Computed values

WC predicts that CsMnOsO₆ (P3̄1m, no. 162) (remark: doubtful: it includes the strain energy of another functional's geometry) has an energy difference ΔE with respect to the P312 ordered configuration of 98.33 meV per atom. r2SCAN+D3(BJ) gives C₆HBr₂N₃O₆ (C2, no. 5) a lowest ω_opt(Γ) (< 0 if imaginary) of 46.46 cm-1. DFT (r2SCAN) gives V7Rh (I4/mmm) (-3% biaxial strain in the (001) plane, other dimensions held) a calculated electronic band gap of 0.00 eV. DFT (r2SCAN) gives Au2In4Sn (I4mm) (-2.4% uniaxial strain along [001]) an electronic DOS in a window of about ±0.2 eV centered on the Fermi energy of 0.420 states/eV per atom, an energy relative to the unstrained structure of 1.708 meV per atom and a stress along the uniaxial loading direction (positive for tension) of -0.826 GPa. DFT (PBEsol) predicts that NbPt5Zn2 (I4/mmm) (-1% biaxial strain in the (001) plane) has a mean atomic volume of 14.6 Å³/atom. r2SCAN+D3(BJ) predicts that C3F3BrN2S3 (P21/m) (on the lattice of C3H3BrN2S3) has an average nearest-neighbor distance ⟨dNN⟩ of 1.458 Å and an average distance from the F site to the atoms in its nearest-neighbour shell of 1.332 Å. DFT (LDA) predicts that hexagonal lanthanum oxysulfide (P3̄m1, no. 164) (biaxial ε∥ = +3%, (0001) plane) has a mean atomic volume of 19.6 Å³/atom. Experimentally, unstrained La2O2S (P-3m1) has a volume of 19.70 Å³/atom (diffraction). r2SCAN+rVV10 predicts that InB₃P₄ (P3m1, no. 156) has a formation enthalpy of -0.19 eV/atom. PBEsol+DMFT gives CoAg (R-3m) (+1.6% biaxial strain in the (0001) plane) a largest long-lived d-shell local moment in the paramagnetic state of 1.561 μB, a largest unscreened (instantaneous) d-shell local moment of 1.843 μB and a quasiparticle mass enhancement 1/Z of 6.818. HSEsol gives NiCu₄Al₂ (R3̄m, no. 166) an electronic DOS in a window of about ±0.2 eV centered on the Fermi energy of 0.244 states/eV per atom. DFT (r2SCAN) predicts that ordered Cd₀.₂₅Hg₀.₂₅Zn₀.₅Te (Aem2, no. 39) (Cm configuration, 62% heteroatomic pairs) has a calculated electronic band gap of 0.88 eV. DFT (r2SCAN) predicts that Ti₄Mo₃ (Cm, no. 8) (+2% equibiaxial strain in (010), other strain components zero) has an electronic DOS in a window of about ±0.2 eV centered on the Fermi energy of 1.107 states/eV per atom, an energy relative to the unstrained structure of 13.73 meV per atom and an average in-plane stress (tensile positive) of 6.486 GPa. hybrid DFT (HSE06) gives rhenium trioxide (P6/mmm, no. 191) (cell parameters taken from WO₃) an electronic DOS in a window of about ±0.2 eV centered on the Fermi energy of 0.166 states/eV per atom and a mean carrier speed at the Fermi energy of 8.726 10⁵ m/s. DFT (PBEsol) gives Mn₂FeNi₆ (C2/m, no. 12) a formation enthalpy of 0.00 eV/atom. MEAM (force field) predicts that Co₃Pd₅ (P4/mmm, no. 123) (biaxial ε∥ = +1.5%, (001) plane) has a mean atomic volume of 13.6 Å³/atom. DFT (PBEsol) gives ordered Mg₀.₃₇₅Cd₀.₂₅Zn₀.₃₇₅O (Cm, no. 8) (remark: doubtful) a mh* (harmonic average over directions) of 0.780 m₀. non-SCC DFTB+LJ (tight binding) gives decane (P1̄, no. 2) (pressure: 2 GPa) (remark: doubtful) a conduction-band effective mass of 6.22 m₀. RPA@r2SCAN gives Ti₂InN (R3m, no. 160) a formation enthalpy of -1.07 eV/atom. PET-MAD-S 1.6 (machine-learned potential) gives ZrV₂WN₂ (I4̄m2, no. 119) a mean atomic volume of 11.8 Å³/atom. DFT (LDA) predicts that MnIn2 (P4/mmm) has an electronic DOS in a window of about ±0.2 eV centered on the Fermi energy of 0.880 states/eV per atom, a mean carrier speed at the Fermi energy of 3.392 10⁵ m/s, a spin polarization near EF of -27.64 % and a maximum local spin moment of 2.812 μB. hybrid DFT (HSE06) gives LuCu₆N₈ (Fm3̄m, no. 225) (cell parameters taken from LuCu₆O₈) a total magnetic moment per atom of 0.20 μB/atom. DFT (PBEsol) predicts that MgHg₅SeTe₅ (P3m1, no. 156) (-2.25% uniaxial deformation along [11̄00]) has a mean atomic volume of 33.0 Å³/atom. DFT (r2SCAN) predicts that TiNbSb (P4/nmm, no. 129) has a compression modulus of 144 GPa. DFT (r2SCAN) predicts that GeCu₂O₄ (C2/c, no. 15) (-1.5% equibiaxial strain in (110), other strain components zero) has a total magnetic moment per atom of 0.00 μB/atom.